DFT results

compound, space group, system, functional, remark, mean atomic volume [Å³/atom], measured
LuCdSn2, P4/nmm, -, r²SCAN, -, 23.9, -
PbO2, I41/amd, -, LDA, -, 16.4, PbO2 (P42/mnm): volume 13.88 Å³/atom (diffraction)
ZrCuSiP, P4/nmm, -, GAM, -, 14.1, -
CO2, P42/mnm, initial space group P42/mnm, HSE06+D3, -, 15.1, "CO2 (Pa-3): volume 14.82 Å³/atom (150 K, diffraction)"
Ge7Si2C, R3m, at p = 3 GPa, PET-MAD-S 1.6 (machine-learned potential), -, 19.2, -
Hf2FeIr3, Cmmm, +0.75% [001] uniaxial strain, N12, -, 15.3, -
wurtzite ZnO, P63mc, +2.4% biaxial strain in the (10-10) plane, Tersoff (force field), -, 12.1, "unstrained ZnO (P63mc): volume 11.90 Å³/atom (293 K, diffraction)"
gamma-glycine (C2H5NO2), P31, -, HSE06+D3, -, 7.7, "volume 7.80 Å³/atom (173 K, diffraction)"
BaYNaTe3, Cmcm, -, r²SCAN, -, 34.4, -
Co5PdCu2, R3m, -, PBEsol, -, 11.3, -
SrAg3, P63/mmc, -, r2SCAN+SOC, -, 24.5, -
Ni3Pd6Sn2Bi, P3m1, -, PBEsol, -, 15.1, -
La3TaS7, Cmcm, -, r²SCAN, -, 24.3, -
HgBiP, R3m, -, HSE06, doubtful: it relaxed to a cell whose proportions differ from the given one's by over 8%, 31.8, -
InAl3Sb2As2, R3m, -2.25% biaxial strain in the (0001) plane, mBEEF, -, 26.4, -
GeSn4S2Te3, I4/mmm, -, PBEsol, -, 27.1, -
HfWMn4, F-43m, -, MS2, -, 12.6, -
K2LiTiCl6, P-3m1, -, PBEsol, -, 24.3, -
lakargiite (CaZrO3), -, +0.8% [010] uniaxial strain, PBEsol, -, 12.8, unstrained CaZrO3 (Pnma): volume 12.87 Å³/atom (diffraction)
Ti2NbAl5, I4/mmm, -, r²SCAN, -, 15.8, -
Fe2RuNi2Cu, C2, FM configuration, PBEsol, -, 11.2, -
HfZr2Si2, P3m1, -, MACE-MPA-0 (machine-learned potential), -, 21.5, -
Co2TaSi2, I4/mmm, -, PET-OMat-S (machine-learned potential), -, 12.8, -
MnFe4Pt2Ni, Pm, -, PBEsol, doubtful: it relaxed to a cell whose proportions differ from the given one's by over 8%, 12.4, -
V4O9, Pnma, +0.5% [010] uniaxial strain, PBEsol, -, 11.2, unstrained V4O9 (Pnma): volume 11.76 Å³/atom (diffraction)
wurtzite InAs, P63mc, +1% [0001] uniaxial strain, GFN1-xTB (tight binding), -, 28.2, unstrained InAs (F-43m): volume 27.79 Å³/atom (diffraction)
HfNb3N4, C2/m, -, PBEsol, -, 10.9, -
PbCdSnSe3, P3m1, -, PET-OMAD-S (machine-learned potential), -, 25.6, -
BaLa2CaS5, I4/mcm, -, PET-OMat-S (machine-learned potential), -, 26.9, -
Ba2MgWO6, P4/mmm, "P4/mmm configuration, 33% heteroatomic pairs", PBEsol, -, 13.5, Ba2MgWO6 (Fm-3m): volume 13.35 Å³/atom (diffraction)
In3Ga4P6As, R3m, -, HSE06, -, 23.0, -
Fe5Co5PtNi, Imm2, -0.5% equibiaxial strain in (001), PBEsol, -, 11.3, -